According to DFT-r2SCAN, Cu7Ag (space group C2/m) has a formation energy of 0.06 eV/atom.
According to r²SCAN+rVV10, In3Te (space group I4/mmm) has a formation energy of -0.08 eV/atom.
According to r²SCAN+rVV10, Lu2BiGaS6 (space group P2_1/m) has a formation energy of -1.47 eV/atom.
According to DFT-r2SCAN, Zr5Co2 (space group C2/c) has a formation energy of -0.13 eV/atom.
According to r²SCAN+rVV10, FrSbS2 (space group C2/c) has a formation energy of -0.83 eV/atom.
At the DFT-r2SCAN level, Ta6Mo5Ir (space group Immm) shows a formation energy of -0.34 eV/atom.
At the DFT-r2SCAN level, Sr3GaIrO7 (space group Cm) shows a formation energy of -2.27 eV/atom.
At the r²SCAN+rVV10 level, C10H6B2N4F4 (space group C2/m) shows a formation energy of -0.50 eV/atom.
According to DFT-r2SCAN, SrNb(PO4)2 (space group C2/m) has a formation energy of -2.79 eV/atom.
According to r²SCAN+U, Ca2MnGeO6 (space group P2_1/c) has a formation energy of -2.55 eV/atom.
According to r²SCAN+rVV10, Rb3SmEr2S6 (space group C2/m) has a formation energy of -2.17 eV/atom.
At the r²SCAN+rVV10 level, K3Ce2ZrS6 (space group C2/m) shows a formation energy of -1.98 eV/atom.
According to DFT-r2SCAN, Co2NiPt (space group P4/mmm) has a formation energy of -0.10 eV/atom.
According to DFT-r2SCAN, FrAg2F7 (space group C2/c) has a formation energy of -1.61 eV/atom.
At the DFT-r2SCAN level, SrYMg2 (space group P4/mmm) shows a formation energy of -0.06 eV/atom.
Measurements on YZn (Pm-3m) find a formation enthalpy of -89.79 kJ/mol (powder, 298 K, zinc vapour pressure by dew point). According to DFT-r2SCAN, YZn (space group Pnma) has a formation energy of -0.36 eV/atom.